Computed values

DFT (PBEsol) predicts that B1 ScN (remark: without LO-TO splitting) has a highest Γ-point phonon frequency of 304 cm^-1. Experiment gives ScN (Fm-3m) a highest zone-centre phonon of 340.7 cm⁻¹ (film, spectroscopic ellipsometry).
rVV10 predicts that C3H3BrN2S3 (P21/m, no. 11) (remark: without LO-TO splitting) has a highest Γ-point phonon frequency of 3067 cm^-1.
DFT (PBEsol) gives MgTi3Cu4 (R-3m, no. 166) (remark: without LO-TO splitting) a highest Γ-point phonon frequency of 298 cm^-1.
MACE-MPA-0 (machine-learned potential) gives HfGe2SiO8 (Cmmm, no. 65) (remark: without LO-TO splitting) a highest Γ-point phonon frequency of 852 cm^-1.
PET-MAD-S 1.6 (machine-learned potential) gives PbCdTe2 (P3m1, no. 156) (remark: without LO-TO splitting) a highest Γ-point phonon frequency of 140 cm^-1.
DFT (PBEsol) gives IrPt5Cu4 (P4/mmm, no. 123) (remark: without LO-TO splitting) a highest Γ-point phonon frequency of 238 cm^-1.
MACE-MPA-0+D3(BJ) (machine-learned potential) gives Sb6S2Te7 (C2/m, no. 12) (remark: without LO-TO splitting) a highest Γ-point phonon frequency of 208 cm^-1.
MACE-MPA-0 (machine-learned potential) predicts that V8Re (I4/mmm, no. 139) (remark: without LO-TO splitting) has a highest Γ-point phonon frequency of 287 cm^-1.
DFT (LDA) predicts that Pb3CdS4 (P4/mmm) (remark: without LO-TO splitting) has a highest Γ-point phonon frequency of 280 cm^-1.
GFN1-xTB (tight binding) predicts that Ga4AlP5 (I-4m2) (remark: without LO-TO splitting) has a highest Γ-point phonon frequency of 395 cm^-1.
SevenNet-l3i5 (machine-learned potential) gives NiPt2PdSi4 (Pm, no. 6) (remark: without LO-TO splitting) a highest Γ-point phonon frequency of 385 cm^-1.
PET-OMat-S (machine-learned potential) predicts that BaAuZn2Ga (I4mm, no. 107) (remark: without LO-TO splitting) has a highest Γ-point phonon frequency of 165 cm^-1.
PET-OMat-S (machine-learned potential) predicts that RhGe2 (Fm-3m, no. 225) (remark: without LO-TO splitting) has a highest Γ-point phonon frequency of 173 cm^-1.
DFT (PBEsol) predicts that ScTaO4 (Cmmm, no. 65) (+2% uniaxial deformation along [010]) (remark: without LO-TO splitting) has a highest Γ-point phonon frequency of 805 cm^-1.
PET-OMAD-S+D3(BJ) (machine-learned potential) gives Rb2CdSnTe4 (I-42m, no. 121) (remark: without LO-TO splitting) a highest Γ-point phonon frequency of 192 cm^-1.
hybrid DFT (HSE06) predicts that ordered Ta0.125Nb0.875 (I4/mmm, no. 139) (remark: without LO-TO splitting) has a highest Γ-point phonon frequency of 213 cm^-1.